First-principles data

compound & space group & functional & remark & result & measured \\
\hline
hexagonal ScIn2Sb2As & P-6m2 & DFT (LDA) & doubtful & density of states within about 0.2 eV of the Fermi energy 0.099 states/eV per atom & - \\
cubic CuIn2O4 & Fd-3m & DFT (r2SCAN) & - & V/N 13 Å3/atom & CuIn2O4 (I4/mmm): volume = 13.51 Å³/atom (diffraction) \\